Calculated properties

Formula  Symmetry  Case  Method  Remark  Result  experiment
PtCoSi₂  Pmc2₁  under uniaxial strain of -1.2% in the [100] direction  LDA  -  electronic DOS in a window of about ±0.2 eV centered on the Fermi energy 0.252 states/eV per atom; total energy per atom referenced to zero strain 0.909 meV/atom; uniaxial tensile stress (negative in compression) -1.464 GPa  -
Mn₃Fe₃Ga₂C₂  P-4m2  -  GGA-PBE  doubtful  electronic DOS in a window of about ±0.2 eV centered on the Fermi energy 0.805 states/eV per atom; spin polarisation in the vicinity of the Fermi level -28.23 %; largest atomic spin magnetic moment 1.662 Bohr magnetons  -
GeSe  F-43m  -  rev-vdW-DF2  -  electronic DOS in a window of about ±0.2 eV centered on the Fermi energy 0.200 states/eV per atom; mean magnitude of the group velocity on the Fermi surface 3.632 10⁵ m/s; energy difference ΔE with respect to the Pnma phase 301.6 meV/atom  -
InN  P-6m2  -  rSCAN  -  electronic DOS in a window of about ±0.2 eV centered on the Fermi energy 0.105 states/eV per atom  -
TaPtS₄  P2/m  -  PBE+D3(BJ)  -  electronic DOS in a window of about ±0.2 eV centered on the Fermi energy 0.573 states/eV per atom  -
K₂PdF₄  I4/mmm  same cell size and shape as K₂PtF₄  GGA-PBEsol  -  electronic DOS in a window of about ±0.2 eV centered on the Fermi energy 0.218 states/eV per atom  -
rock-salt ZrN  -  -  LDA+SOC  -  electronic DOS in a window of about ±0.2 eV centered on the Fermi energy 0.330 states/eV per atom; mean magnitude of the group velocity on the Fermi surface 10.24 10⁵ m/s  -
Ti₂PtAl₅  P2  same cell size and shape as Ti₂NiAl₅  r²SCAN  -  electronic DOS in a window of about ±0.2 eV centered on the Fermi energy 0.512 states/eV per atom  -
NbCrCN  P3m1  +3% biaxial strain in the (11-20) plane, other dimensions held  WC  -  electronic DOS in a window of about ±0.2 eV centered on the Fermi energy 0.211 states/eV per atom  -
FeNiB₂  Amm2  under uniaxial strain of +1% in the [010] direction  vdW-DF-C09  -  electronic DOS in a window of about ±0.2 eV centered on the Fermi energy 0.464 states/eV per atom; mean magnitude of the group velocity on the Fermi surface 2.952 10⁵ m/s; spin polarisation in the vicinity of the Fermi level 4.12 %; largest atomic spin magnetic moment 0.908 Bohr magnetons  -
TiWCN  P3m1  -1% uniaxial strain along [0001]  GGA-PBEsol  -  electronic DOS in a window of about ±0.2 eV centered on the Fermi energy 0.495 states/eV per atom; mean magnitude of the group velocity on the Fermi surface 2.355 10⁵ m/s; spin polarisation in the vicinity of the Fermi level -1.61 %; largest atomic spin magnetic moment 0.322 Bohr magnetons; total energy per atom referenced to zero strain 2.586 meV/atom; uniaxial tensile stress (negative in compression) -7.839 GPa  -
Co3Pd3In2Sb2  Pmm2  -  revPBE  -  electronic DOS in a window of about ±0.2 eV centered on the Fermi energy 0.736 states/eV per atom; spin polarisation in the vicinity of the Fermi level -31.54 %; largest atomic spin magnetic moment 1.237 Bohr magnetons  -
TaWC₂  R-3m  -  RPBE  -  electronic DOS in a window of about ±0.2 eV centered on the Fermi energy 0.379 states/eV per atom; mean magnitude of the group velocity on the Fermi surface 7.372 10⁵ m/s  -
HfTiWSi₆  P2  -  optB88-vdW  -  electronic DOS in a window of about ±0.2 eV centered on the Fermi energy 0.253 states/eV per atom  -
TaTi₄C₅  R-3m  under uniaxial strain of +3% in the [0001] direction  r²SCAN  -  electronic DOS in a window of about ±0.2 eV centered on the Fermi energy 0.212 states/eV per atom; total energy per atom referenced to zero strain 13.75 meV/atom; uniaxial tensile stress (negative in compression) 14.34 GPa  -
WTiO₄  Cmmm  under biaxial strain of +3% in the (010) plane  PBE+rVV10L  -  electronic DOS in a window of about ±0.2 eV centered on the Fermi energy 0.706 states/eV per atom  -
CoTiNi2Ge4  Pm  +3% biaxial strain in the (100) plane, other dimensions held  r²SCAN  -  electronic DOS in a window of about ±0.2 eV centered on the Fermi energy 0.453 states/eV per atom  -
IrRu2NiAl4  Pmm2  -  GGA-PBEsol  -  electronic DOS in a window of about ±0.2 eV centered on the Fermi energy 0.215 states/eV per atom  -
Heusler VCo₂Al  -  -  BLYP  -  electronic DOS in a window of about ±0.2 eV centered on the Fermi energy 0.494 states/eV per atom; mean magnitude of the group velocity on the Fermi surface 2.364 10⁵ m/s; spin polarisation in the vicinity of the Fermi level 93.00 %; largest atomic spin magnetic moment 0.904 Bohr magnetons  ordered moment = 0.92 μB (for Co)
GeZn₃O₄  P4/mmm  -  GGA-PBEsol  -  electronic DOS in a window of about ±0.2 eV centered on the Fermi energy 0.066 states/eV per atom  -
TiGa₃N₄  Pm-3m  -  LAK  -  electronic DOS in a window of about ±0.2 eV centered on the Fermi energy 0.279 states/eV per atom  -
Fe3Ni2  C2/m  -1.5% uniaxial strain along [001]  GGA-PBEsol  -  electronic DOS in a window of about ±0.2 eV centered on the Fermi energy 1.118 states/eV per atom; spin polarisation in the vicinity of the Fermi level -40.97 %; largest atomic spin magnetic moment 2.478 Bohr magnetons; total energy per atom referenced to zero strain 3.008 meV/atom; uniaxial tensile stress (negative in compression) -5.429 GPa  unstrained Fe0.6Ni0.4 (alloy, Fm-3m): ordered moment = 2.44 μB (polycrystal, for Fe, 298 K, disordered, neutron scattering)
CaFe₂P₂  I4/mmm  -  revPBE  -  electronic DOS in a window of about ±0.2 eV centered on the Fermi energy 0.406 states/eV per atom  -
CuCd₄Sb₃  P-6m2  P = 1 GPa  revPBE+D3  -  electronic DOS in a window of about ±0.2 eV centered on the Fermi energy 0.414 states/eV per atom  -
PdNi₃Si₄  Pm  -  r2SCAN+rVV10  -  electronic DOS in a window of about ±0.2 eV centered on the Fermi energy 0.248 states/eV per atom  -
ScAuGa  P63mc  +1.6% biaxial strain in the (0001) plane  AM05  -  electronic DOS in a window of about ±0.2 eV centered on the Fermi energy 0.694 states/eV per atom  -
Pt2AgZn  Pmmm  +2% biaxial strain in the (100) plane  GGA-PBEsol  -  electronic DOS in a window of about ±0.2 eV centered on the Fermi energy 0.365 states/eV per atom; mean magnitude of the group velocity on the Fermi surface 7.632 10⁵ m/s; average in-plane normal stress (+ tensile, − compressive) 5.398 GPa  -
MgCu₂  I4/mmm  +3% strain along [100], no Poisson relaxation  r2SCAN+rVV10  -  electronic DOS in a window of about ±0.2 eV centered on the Fermi energy 0.309 states/eV per atom; mean magnitude of the group velocity on the Fermi surface 10.94 10⁵ m/s  -
FeCo₉  P-6m2  P = 4.5 GPa  LDA  -  electronic DOS in a window of about ±0.2 eV centered on the Fermi energy 1.025 states/eV per atom; spin polarisation in the vicinity of the Fermi level -42.91 %; largest atomic spin magnetic moment 2.068 Bohr magnetons  -
Ca₂AgSn  Amm2  under biaxial strain of -1.2% in the (100) plane  GGA-PBEsol  doubtful: the k-mesh, or the interpolation on it, may be too coarse  electronic DOS in a window of about ±0.2 eV centered on the Fermi energy 0.534 states/eV per atom; mean magnitude of the group velocity on the Fermi surface 4.234 10⁵ m/s  -
Cr₃TlB₄  Pmmm  -  LDA  -  electronic DOS in a window of about ±0.2 eV centered on the Fermi energy 0.668 states/eV per atom; spin polarisation in the vicinity of the Fermi level 0.38 %; largest atomic spin magnetic moment 0.280 Bohr magnetons  -
PdSn  Pm-3m  -  TPSS  -  electronic DOS in a window of about ±0.2 eV centered on the Fermi energy 0.452 states/eV per atom; mean magnitude of the group velocity on the Fermi surface 8.347 10⁵ m/s; energy difference ΔE with respect to the Pnma phase 124.9 meV/atom  -